First-principles data

Measurements on CaPtO3 (Cmcm) find a volume of 11.40 Å³/atom (diffraction).
Task: estimate the SevenNet-l3i5 (machine-learned potential) result for orthorhombic CaPtO3 in Cmcm, no. 63.
Answer: volume 11.9 Å³ per atom

In experiments on Au3In (Pmmn), the volume is 17.98 Å³/atom (diffraction).
Q: What does DFT (r2SCAN) give for cubic Au3In in Pm-3m, no. 221?
A: The volume is 18.4 Å³ per atom.

Task: estimate the vdW-DF2 result for orthorhombic MgCdZn2S4 in Amm2, no. 38.
Answer: volume 23.6 Å³ per atom

Q: What does PET-MAD-S 1.6 (machine-learned potential) give for LuScIn4S8 in C2/m?
A: The volume is 24.1 Å³ per atom.

Task: estimate the DFT (PBEsol) result for tetragonal CaCdSe2 in P4/mmm, no. 123.
Answer: volume 24.0 Å³ per atom

Q: What does SCAN+rVV10 give for Lu3InS6 in R3?
A: The volume is 22.9 Å³ per atom.

Task: estimate the DFT (PBEsol) result for rhombohedral HfSi5C6 in R3, no. 146 (ε_biax = +1.5% in the (0001) plane).
Answer: volume 11.3 Å³ per atom

Q: What does hybrid DFT (HSE06) give for tetragonal Ag2MgSiTe4 in I-42m, no. 121?
A: The volume is 31.3 Å³ per atom.

Task: estimate the Stillinger-Weber (force field) result for tetragonal Hg4ZnS5 in I-4m2, no. 119 (-0.5% uniaxial strain parallel to [100]).
Answer: volume 23.9 Å³ per atom

Q: What does hybrid DFT (HSE06) give for tetragonal Ga4P2BiSb in P-4m2, no. 115?
A: The volume is 25.0 Å³ per atom.

Q: What does HSE12s give for triclinic AgZnInSe3 in P1, no. 1?
A: The volume is 26.4 Å³ per atom.

Q: What does hybrid DFT (HSE06) give for CrNi3S4 in P-43m?
A: The volume is 17.4 Å³ per atom.

Q: What does hybrid DFT (HSE06) give for orthorhombic HfTaNbMo3 in Cmm2, no. 35?
A: The volume is 17.1 Å³ per atom.

Experiment gives TaNO (P21/c) a volume of 10.76 Å³/atom (diffraction).
Q: What does LC-ωPBE give for delta-TaNO?
A: The volume is 12.9 Å³ per atom.

Task: estimate the DFT (r2SCAN) result for tetragonal V2Fe3Al in P4/mmm, no. 123.
Answer: volume 11.6 Å³ per atom

Task: estimate the SOGGA11 result for MnGaSi in P4/nmm.
Answer: volume 13.1 Å³ per atom